Simulation summary

Within HSE06 hybrid DFT, Li3PS4 [P6_3mc] is found to have a computed bandgap of 3.34 eV.

Within HSE06 hybrid DFT, PtRuZr2Sb2 [Pmc2_1] is found to have a computed bandgap of 0.00 eV.

YNdO3 [Cmc2_1] was studied in r2SCAN meta-GGA (remark: 4f levels left out), where its computed bandgap equals 3.36 eV.

SrBr2O6 [Fdd2] was studied in HSE06 hybrid DFT, where its computed bandgap equals 6.10 eV.

Be3ZnO4 [Pmn2_1] was studied in GW (G₀W₀@r2SCAN), where its computed bandgap equals 7.60 eV.

AuCa2LiP2 [P-6m2] was studied in r2SCAN+rVV10, where its computed bandgap equals 0.00 eV.

Within HSE06 hybrid DFT, GeNBr [Pca2_1] is found to have a computed bandgap of 3.99 eV.

In the lab, CsF (Fm-3m) shows a band gap of 9.9 eV. Within HSE06 hybrid DFT, CsF [F-43m] is found to have a computed bandgap of 6.38 eV.

Rb2SnI6 [Fm-3m] was studied in r2SCAN+rVV10, where its computed bandgap equals 0.18 eV.

Within r2SCAN0, KZnP3O9 [P-6c2] is found to have a computed bandgap of 7.95 eV.

When SnCa2O4 (Pbam) is measured, the band gap is 5.05 eV. Within DD-r2SCANH with spin-orbit coupling, SnCa2O4 [Pbam] is found to have a computed bandgap of 5.74 eV.

ScSrCl5 [P-1] was studied in r2SCAN meta-GGA, where its computed bandgap equals 4.07 eV.

Within HSE06 hybrid DFT, Pt4Na3K5As8 [Pmm2] is found to have a computed bandgap of 0.77 eV.

Within evGW0, CaC2 [P3_121] is found to have a computed bandgap of 4.98 eV.

LiOH [Ama2] was studied in HSE06 hybrid DFT, where its computed bandgap equals 6.56 eV.

TiSrF6 [R-3m] was studied in PBE0, where its computed bandgap equals 7.49 eV.